DFT results

Cu3VO4 in I-42m by HSE06+D3(BJ) => computed lowest direct band-gap energy E_dir 2.000 eV [experiment: optical gap 1.17 eV (roughly, at an unstated temperature, by diffuse reflectance, on a powder)]
zinc blende gallium nitride in No. 216, (001)-plane biaxial strain: +2.4%, cell clamped out of plane by PBE+D3(BJ)-ATM (remark: doubtful) => average electronic part of the relative permittivity 6.376 [experiment: unstrained GaN (zinc blende, F-43m): electronic permittivity 5.35 (single crystal, 300 K)]
In3AlGa2P6 in P31m, -1% biaxial strain in the (0001) plane by PBE+D4 => computed band gap 1.06 eV
ordered In₀.₈Al₀.₂P in No. 8, -1.5% uniaxial deformation along [010] by GGA-PBEsol => longest P–X distance (X = first-shell neighbor) 2.554 Å, avg. transverse strain εT 0.419 %